FeZrSi in P4/nmm | HISS | mean atomic volume: 15.1 Å³ per atom
Zn6S3Se2Te in R3m | PET-OMat-S (machine-learned potential) | mean atomic volume: 22.8 Å³ per atom
C4H5BrClN3 in P-1, pressurized to 1 GPa | r2SCAN+D3(BJ) | mean atomic volume: 11.1 Å³ per atom; vs measured: C4H5BrClN3 (P-1) at ambient pressure: volume = 11.97 Å³/atom (158 K, diffraction)
LaAu in P63/mmc | HSE12s+SOC | mean atomic volume: 30.6 Å³ per atom
Sc3CAs in Cmcm | BEEF-vdW | mean atomic volume: 17.4 Å³ per atom
KTaO3 in Pm-3m | PBEsol | mean atomic volume: 12.7 Å³ per atom; vs measured: volume = 12.69 Å³/atom (298 K, diffraction)
AlN in Fm-3m, -3% uniaxial strain along [110] | rSCAN | mean atomic volume: 8.1 Å³ per atom; vs measured: unstrained AlN (P63mc): volume = 10.43 Å³/atom (diffraction)
Rh2BiAsS2 in P21 | PBEsol | mean atomic volume: 17.6 Å³ per atom
Pt7LuCa2P3 in I-4m2 | r2SCAN | mean atomic volume: 17.3 Å³ per atom
InNi4La2Si3 in P-4m2 | PBEsol | mean atomic volume: 16.7 Å³ per atom
Sn2PbCaTe4 in Cmmm | PET-OMAD-S (machine-learned potential) | mean atomic volume: 31.9 Å³ per atom
SnPd5Te2 in I4/mmm, +2% isotropic strain within the (001) plane | rev-vdW-DF2 | mean atomic volume: 20.2 Å³ per atom
CuInCr4Se8 in F-43m, spins parallel | r2SCAN | mean atomic volume: 21.5 Å³ per atom
Bi2ZnBa2 in Ibam, ε_[010] = +2.4%, uniaxial | HSE06 | mean atomic volume: 38.5 Å³ per atom; vs measured: unstrained Bi2ZnBa2 (Ibam): volume = 36.96 Å³/atom (200 K, diffraction)
Al3B4P5As2 in Imm2 | r2SCAN | mean atomic volume: 15.7 Å³ per atom
Ag3TeO3F3 in R3 | r2SCAN | mean atomic volume: 14.2 Å³ per atom
Ti2PtPd in Pm | MACE-MPA-0 (machine-learned potential) (remark: doubtful) | mean atomic volume: 15.6 Å³ per atom
C18H12N6NiS4 in P-1, at 1 GPa | r2SCAN+rVV10 | mean atomic volume: 11.5 Å³ per atom; vs measured: C18H12N6NiS4 (P-1) at ambient pressure: volume = 12.44 Å³/atom (100 K, diffraction)
SnSiP2 in I-42d | r2SCAN | mean atomic volume: 21.7 Å³ per atom
KAuCl4 in P21/c | PET-OMAD-S (machine-learned potential) | mean atomic volume: 28.1 Å³ per atom; vs measured: volume = 27.61 Å³/atom (diffraction)
HfZrTi2N4 in R3m | PBEsol | mean atomic volume: 10.5 Å³ per atom
NiFe3 in P63/mmc, pressurized to 8 GPa | MACE-MPA-0 (machine-learned potential) | mean atomic volume: 10.8 Å³ per atom
CdPb2S3 in Amm2 | PBEsol | mean atomic volume: 23.7 Å³ per atom
PdSrSb3 in I4mm | OFR2 | mean atomic volume: 26.7 Å³ per atom
CuUBa2O6 in Fm-3m | optB88-vdW+U | mean atomic volume: 15.0 Å³ per atom
Zr2BiAs in R-3m | PBEsol | mean atomic volume: 22.6 Å³ per atom
MgRh2CoC in P4/mmm | r2SCAN | mean atomic volume: 12.4 Å³ per atom
InRhZrMg in F-43m | HSE06 | mean atomic volume: 17.8 Å³ per atom
Ba5Si in P4/mmm | optPBE-vdW | mean atomic volume: 51.0 Å³ per atom
Cd2Pb3S5 in C2/m | SevenNet-l3i5 (machine-learned potential) | mean atomic volume: 24.6 Å³ per atom
Pd3Se4 in C2/m | PBEsol | mean atomic volume: 18.9 Å³ per atom
Ni7Mo6 in R-3m | EAM (force field) | mean atomic volume: 13.4 Å³ per atom